First-principles data

Pr3Sb2Te [Immm] / r2SCAN+rVV10 / cell volume per atom 32.9 Å3/atom
CuIn2Se4 [I-4] / r2SCAN / cell volume per atom 26.4 Å3/atom
Ti3B3N [Cmcm] / r2SCAN / cell volume per atom 9.4 Å3/atom
ordered Mg0.2Hg0.8Te [I-4m2] / HSEsol / cell volume per atom 33.8 Å3/atom
Co2CuGe2 [Pnma] / r2SCAN / cell volume per atom 12.8 Å3/atom
Ba3O4Zn [Pnma] / r2SCAN / cell volume per atom 19.3 Å3/atom
zircon lutetium orthovanadate / HSE06+D3 / cell volume per atom 12.5 Å3/atom [lab value: volume 12.80 Å³/atom (298 K, diffraction)]
CsNdO2 [P6_3/mmc] / r2SCAN / cell volume per atom 20.2 Å3/atom [lab value: volume 20.03 Å³/atom (diffraction)]
Ga7Ge2 [P-31m] / r2SCAN / cell volume per atom 18.3 Å3/atom
D019 Fe3Ge [P6_3/mmc] / r2SCAN / cell volume per atom 12.2 Å3/atom [lab value: volume 12.21 Å³/atom (diffraction)]
BaCu2Sb2 [P4/nmm] / r2SCAN / cell volume per atom 23.6 Å3/atom
Ca3Al2O6 (tricalcium aluminate) [R-3] / r2SCAN / cell volume per atom 13.7 Å3/atom [lab value: Ca3Al2O6 (Pm-3m): volume 13.43 Å³/atom (diffraction)]
Cr3AlC2 [P-6m2] / r2SCAN / cell volume per atom 10.7 Å3/atom
As5Ca2Ni6 [I4/mmm] / r2SCAN / cell volume per atom 15.5 Å3/atom
AlO3Si [P-31m] / HSE06 / cell volume per atom 10.7 Å3/atom
C4Ti3V [Cmmm] / r2SCAN / cell volume per atom 9.8 Å3/atom